First-principles data

| formula | symmetry | system | theory | remark | result | expt. |
|---|---|---|---|---|---|---|
| CeNi | Cmcm, no. 63 | - | r2SCAN+rVV10 | - | calculated E_g 0.00 eV | band gap = 0 eV (a metal, no gap) |
| UNI | P4/nmm, no. 129 | - | PBEsol+U+D3(BJ) | doubtful: it relaxed to a cell whose proportions differ from the given one's by over 8% | calculated E_g 0.00 eV | - |
| CuMoO4 | Cmcm, no. 63 | - | r²SCAN | - | volume 12.8 Å³/atom | CuMoO4 (P-1): volume = 12.68 Å³/atom (diffraction) |
| CO2 | P42/mnm, no. 136 | external pressure of 2 GPa | rVV10 | - | conduction-band effective mass 0.76 m₀ | - |
| PbHg3Te4 | I-42m, no. 121 | - | SevenNet-0 (machine-learned potential) | - | Voigt–Reuss–Hill shear modulus 6.68 GPa; aggregate Young's modulus Y (VRH) 18.69 GPa; C11 36.31 GPa; C12 27.63 GPa; C13 28.51 GPa; C33 36.81 GPa | - |
| ordered Fe3Al0.75Ga0.25 | Imm2, no. 44 | spin polarisation off | PBEsol | - | volume 10.8 Å³/atom | - |
| C5H3Cl2HgI2Bi | C2/c, no. 15 | - | MN12-SX | - | calculated E_g 2.37 eV | - |
| CoNi4Cu3 | P2/m, no. 10 | ε_biax = +2% in the (001) plane | HISS | doubtful: the cells may be in different spin or electronic states, so their differences needn't come from the stated change | magnetic moment per atom 0.69 μB/atom | - |